First-principles data

[Stillinger-Weber (force field)] ordered ZnS₀.₄Se₀.₄Te₀.₂ (R3m): shear modulus (VRH average) = 36.38 GPa, E_VRH = 96.30 GPa, elastic stiffness constant C11 = 153.4 GPa, elastic stiffness constant C12 = 75.33 GPa, elastic stiffness constant C13 = 58.59 GPa, elastic stiffness constant C33 = 132.3 GPa
[hybrid DFT (HSE06)] LaAgO (P4/nmm): shear modulus (VRH average) = 24.67 GPa, E_VRH = 64.81 GPa, elastic stiffness constant C11 = 110.9 GPa, elastic stiffness constant C12 = 39.46 GPa, elastic stiffness constant C13 = 36.79 GPa, elastic stiffness constant C33 = 80.51 GPa
[DFT (r2SCAN)] tetragonal strontium molybdate(VI): shear modulus (VRH average) = 35.78 GPa, E_VRH = 92.32 GPa, elastic stiffness constant C11 = 123.3 GPa, elastic stiffness constant C12 = 62.04 GPa, elastic stiffness constant C13 = 46.30 GPa, elastic stiffness constant C33 = 108.5 GPa; vs experiment: shear modulus 33.4 GPa (Hill average from single-crystal elastic constants, ultrasonic pulse), Young's modulus 87 GPa, C11 115.46 GPa (single crystal), C12 62 GPa (ultrasound velocities), C13 48 GPa (ultrasound velocities), C33 104.2 GPa (tetragonal)
[hybrid DFT (HSE06)] ordered K₀.₂₅Rb₀.₇₅IBr₀.₅Cl₀.₅ (P1): shear modulus (VRH average) = 3.39 GPa, E_VRH = 9.06 GPa, highest Γ-point phonon frequency of the simulation cell = 194.1 1/cm, mixing enthalpy with respect to Cm Rb₂I₂BrCl and Cm K₂I₂BrCl = 4.406 meV/atom, Poisson's ratio (Hill) = 0.338, vL (polycrystal) = 2.073 km s⁻¹
[PET-OMAD-S (machine-learned potential)] Hf₂PdPt₃Au₂ (C222): shear modulus (VRH average) = 84.40 GPa, E_VRH = 222.8 GPa, highest Γ-point phonon frequency of the simulation cell = 174.3 1/cm, mixing enthalpy with respect to I4/mmm HfPd₂Au and I4/mmm HfPt₂Au = -5.485 meV/atom, Poisson's ratio (Hill) = 0.320, vL (polycrystal) = 4.165 km s⁻¹
[hybrid DFT (HSE06)] ordered In₀.₅Ga₀.₂₅Al₀.₂₅Sb (P3m1): shear modulus (VRH average) = 27.38 GPa, E_VRH = 69.15 GPa, elastic stiffness constant C11 = 87.34 GPa, elastic stiffness constant C12 = 31.90 GPa, elastic stiffness constant C13 = 23.48 GPa, elastic stiffness constant C33 = 105.3 GPa
[PET-OMat-S (machine-learned potential)] NbRh₃Ga₂ (P4/mmm): shear modulus (VRH average) = 88.24 GPa, E_VRH = 230.0 GPa, elastic stiffness constant C11 = 326.7 GPa, elastic stiffness constant C12 = 113.1 GPa, elastic stiffness constant C13 = 146.7 GPa, elastic stiffness constant C33 = 290.4 GPa
[PET-OMAD-S (machine-learned potential)] ordered GaP₀.₄As₀.₄Sb₀.₂ (Imm2): shear modulus (VRH average) = 37.11 GPa, E_VRH = 93.67 GPa, Poisson's ratio (Hill) = 0.262, empirical Vickers hardness estimate = 5.604 GPa, vL (polycrystal) = 4.799 km s⁻¹, transverse wave speed cT in a polycrystalline solid = 2.725 km s⁻¹
[DFT (r2SCAN)] CaLaZnNbO6 (P1): shear modulus (VRH average) = 57.61 GPa, E_VRH = 153.8 GPa, Poisson's ratio (Hill) = 0.335, vL (polycrystal) = 6.338 km s⁻¹, transverse wave speed cT in a polycrystalline solid = 3.157 km s⁻¹
[PET-MAD-S 1.6 (machine-learned potential)] Sr₄PbS₅ (I4/mmm): shear modulus (VRH average) = 34.28 GPa, E_VRH = 84.82 GPa, elastic stiffness constant C11 = 97.65 GPa, elastic stiffness constant C12 = 45.51 GPa, elastic stiffness constant C13 = 19.07 GPa, elastic stiffness constant C33 = 121.5 GPa
[MACE-MPA-0 (machine-learned potential)] InAu2Sb (Pm): shear modulus (VRH average) = 13.79 GPa, E_VRH = 38.75 GPa, Poisson's ratio (Hill) = 0.405, vL (polycrystal) = 2.734 km s⁻¹, transverse wave speed cT in a polycrystalline solid = 1.095 km s⁻¹, θD^el = 130.3 K
[PET-OMat-S (machine-learned potential)] ZrWSi (Pnma): shear modulus (VRH average) = 110.4 GPa, E_VRH = 275.4 GPa, Poisson's ratio (Hill) = 0.247, vL (polycrystal) = 5.771 km s⁻¹, transverse wave speed cT in a polycrystalline solid = 3.345 km s⁻¹, θD^el = 429.8 K